Computed values

Calculations on orthorhombic F₆MnSr₂ [Cmce] (constrained to the Sr₂CuF₆ lattice) with DFT (PBEsol) yield a mean NN distance of 2.227 Å and an average Mn-site bond length (4 nearest neighbors) of 2.052 Å.

Calculations on monoclinic AsNa₂S₂ScSe₂ [P2/m] (constrained to the Na₂ScSbSe₂S₂ lattice) with hybrid DFT (HSE06) yield a mean NN distance of 2.748 Å and an average As-site bond length (6 nearest neighbors) of 2.674 Å.

With DFT (PBEsol), we obtain for orthorhombic AgCNS [Pnnm] (uniaxial [001] strain of -2%) a mean atomic volume of 19.4 Å³ per atom. Measurements on unstrained AgCNS (Pnnm) find a volume of 20.16 Å³/atom (diffraction).

With DFT (r2SCAN), we obtain for orthorhombic B₄Mo₃Pt [Pmmm] a maximum first-shell Pt–neighbour separation r_max of 2.374 Å.

With TPSS, we obtain for monoclinic C₆H₅NO₃ [P2₁/m] (external pressure of 1 GPa) a hole conductivity effective mass (directional harmonic mean) of 2.571 m_e.

Calculations on tetragonal HNaSe [P4/nmm] with r²SCAN+D3(BJ) yield an electron effective mass of 0.44 m_e.

Calculations on trigonal CoCuNiSn₂ [P3m1] with DFT (r2SCAN) yield a volumetric mass density of 8.883 g cm⁻³, a mean NN distance of 2.522 Å, a lattice parameter a of 4.151 Å, a c-axis lattice parameter of 5.244 Å and an average Co-site bond length (11 nearest neighbors) of 2.692 Å.

With DFT (PBEsol), we obtain for rhombohedral La₂NiO₆V [R-3] ((0001) in-plane biaxial strain of -1%) (remark: not the ground state) a mean atomic volume of 11.4 Å³ per atom.

Calculations on cubic Ba₂FeO₆Ru [Fm-3m] (uniaxial [111] strain of -1.5%) with PET-OMat-S (machine-learned potential) yield an E_strained − E_unstrained of 2.155 meV per atom and a uniaxial stress (+ tensile, − compressive) of -3.560 GPa.

Calculations on orthorhombic AsCaCu₄Sb [Cmmm] (external pressure of 12 GPa) with DFT (r2SCAN) yield a reflectivity R(λ = 589 nm) of 49.40 %, an index of refraction n for 589 nm light of 3.634, a 589 nm extinction coefficient of 2.694, an index of refraction n for 193 nm light of 1.653 and a 193 nm extinction coefficient of 1.979.

Calculations on orthorhombic Co₅Fe₅NiPt [Imm2] ((001) in-plane biaxial strain of -0.5%) with DFT (PBEsol) yield a density of states within about 0.4 eV of the Fermi energy of 0.870 states/eV per atom, a DOS spin polarization near EF of -58.32 %, a largest local spin magnetic moment μ_spin of 2.878 Bohr magnetons, an E_strained − E_unstrained of 0.189 meV per atom and a half-trace of the in-plane stress tensor (compression negative) of -0.521 GPa.

Calculations on orthorhombic Cu₇Pt₂ [Immm] with DFT (PBEsol) yield a mean atomic volume of 12.3 Å³ per atom.

With PET-OMat-S (machine-learned potential), we obtain for orthorhombic Cu₂GeSTe₃Zn [Amm2] (external pressure of 6 GPa) a mean atomic volume of 23.3 Å³ per atom.

With DFT (r2SCAN), we obtain for tetragonal GeO₈ScSiTa [I-4m2] ((001) in-plane biaxial strain of +0.8%) an out-of-plane strain ε⊥ for the (001) orientation of -0.493 %.

With GW (G₀W₀@PBEsol), we obtain for trigonal Ga₃In₅SSe₇ [P3m1] a calculated direct gap Eg,dir of 1.273 eV.

Calculations on RbK2P [Pm-3m] with DFT (PBEsol) yield a calculated band gap of 0.00 eV.

With PET-OMAD-S (machine-learned potential), we obtain for trigonal Ge₄S₃Sn₂Te₃ [P3m1] a heat of formation of -0.21 eV atom⁻¹.

Calculations on Y2MnIr4As3 [P-4m2] with DFT (r2SCAN) (remark: not the ground state; doubtful) yield a heat of formation of -0.81 eV atom⁻¹.

Calculations on AlYAu2 [Fm-3m] with PET-OMAD-S (machine-learned potential) yield an elastic constant C11 of 125.8 GPa, an elastic constant C12 of 95.21 GPa and an elastic constant C44 of -8.20 GPa.

With DFT (PBEsol), we obtain for cubic CrFe₃Te₄ [P-43m] a total magnetic moment per atom of 0.93 μ_B/atom.

Calculations on orthorhombic Ag₂GeMgSe₄ [Ama2] with revTPSS (remark: doubtful: it includes the strain energy of another functional's geometry) yield a heat of formation of -0.30 eV atom⁻¹.

With PET-MAD-S 1.6 (machine-learned potential), we obtain for orthorhombic Al₃Zr₂ [Fdd2] a mean atomic volume of 18.6 Å³ per atom.

With B1WC, we obtain for K2NiF4-type Ca₂GeO₄ [I4/mmm] ((001) in-plane biaxial strain of -0.75%) a calculated band gap of 4.92 eV.

Calculations on hexagonal NbS [P-6m2] (+2% biaxial strain in (10-10), no Poisson relaxation) with HSEsol yield a calculated band gap of 0.00 eV.